Simulation summary

Calculations on orthorhombic PbZn₅Eu₂ (space group Cmcm) with PBE+U yield an atomic volume of 23 Å3/atom.
With vdW-DF2, we obtain for monoclinic Sn₃TiSe₈ (space group P2/m) (+2.25% equibiaxial strain in (100)) (remark: doubtful: it relaxed to a cell whose proportions differ from the given one's by over 8%) an atomic volume of 29 Å3/atom.
Calculations on Mg4CdNiO6 (space group P2/m) with PET-OMat-S (machine-learned potential) yield an atomic volume of 10 Å3/atom.
Calculations on orthorhombic InAl₂N₃ (space group Cmc2₁) (+1.5% equibiaxial strain in (001)) with MACE-MPA-0 (machine-learned potential) yield an atomic volume of 12 Å3/atom.
With PBE, we obtain for 2H-AgGaO₂ an atomic volume of 13 Å3/atom. When AgGaO2 (Pna21) is measured, the volume is 13.59 Å³/atom (293 K, diffraction).
Calculations on monoclinic ZrSSe (space group C2/m) (under uniaxial strain of -0.75% in the [010] direction) with PET-OMat-S+D3(BJ) (machine-learned potential) yield an atomic volume of 23 Å3/atom.
With PBEsol, we obtain for orthorhombic In₃AlSb₂As₂ (space group Cmm2) (under 3 GPa pressure) an atomic volume of 28 Å3/atom.
Calculations on triclinic Si₆Ge₃CSn₂ (space group P1) (+1% equibiaxial strain in (010)) with PET-MAD-S 1.6 (machine-learned potential) yield an atomic volume of 21 Å3/atom.
With PBE+D3(BJ), we obtain for hcp Zn an atomic volume of 14 Å3/atom. In experiments on it, the volume is 15.21 Å³/atom (diffraction).
With PBEsol, we obtain for orthorhombic ordered Ga₀.₇₅Al₀.₂₅P (space group Amm2) (+0.75% equibiaxial strain in (001)) an atomic volume of 20 Å3/atom.
Calculations on WVO4 (space group P21/c) (-1.6% biaxial strain in the (010) plane) with PET-OMat-S (machine-learned potential) yield an atomic volume of 11 Å3/atom.
Calculations on orthorhombic Ni₃Fe₂Mn (space group Pmmm) (-1.2% equibiaxial strain in (100)) with MEAM (force field) yield an atomic volume of 11 Å3/atom.
With MACE-MPA-0 (machine-learned potential), we obtain for ilmenite-type MgGeO₃ (space group R3̄) (under 2.5 GPa pressure) an atomic volume of 10 Å3/atom. As measured, MgGeO3 (R-3) at ambient pressure has a volume of 9.67 Å³/atom (diffraction).
Calculations on tetragonal Ti₂SrBaO₆ (space group P4/mmm) with RPBE yield an atomic volume of 13 Å3/atom.
Calculations on trigonal GaAuSe₂ (space group P3m1) (under 1 GPa pressure) with PET-OMat-S (machine-learned potential) yield an atomic volume of 26 Å3/atom.
Calculations on cubic ordered Hf₀.₂₅Ti₀.₇₅Se₂ (space group P4̄3m) with GFN1-xTB (tight binding) yield an atomic volume of 20 Å3/atom.
With PBE+D3(BJ), we obtain for MoNbSe4 (space group P-6m2) (at 4 GPa) an atomic volume of 19 Å3/atom.
Calculations on orthorhombic ordered Sn₀.₁₂₅Si₀.₈₇₅ (space group Amm2) (-1% equibiaxial strain in (001)) with PBEsol yield an atomic volume of 21 Å3/atom.
With PET-OMat-S (machine-learned potential), we obtain for orthorhombic Mn₂Hg₂N (space group Cmmm) an atomic volume of 18 Å3/atom.
With PBE+D3(BJ), we obtain for trigonal ordered InSe₀.₅S₀.₅ (space group P3m1) (under 4.5 GPa pressure) an atomic volume of 25 Å3/atom.
With PBE, we obtain for monoclinic ordered Sn₀.₂₅Si₀.₂₅Ge₀.₅ (space group Cm) an atomic volume of 26 Å3/atom.
With PBEsol+D3, we obtain for rhombohedral ordered InSe₀.₇₅S₀.₂₅ (space group R3m) an atomic volume of 28 Å3/atom.
With PBEsol, we obtain for tetragonal Hg₄RbAs₃ (space group P4/mmm) an atomic volume of 24 Å3/atom.
With r2SCAN, we obtain for orthorhombic ordered Ta₀.₅Nb₀.₅P (space group Imm2) an atomic volume of 16 Å3/atom.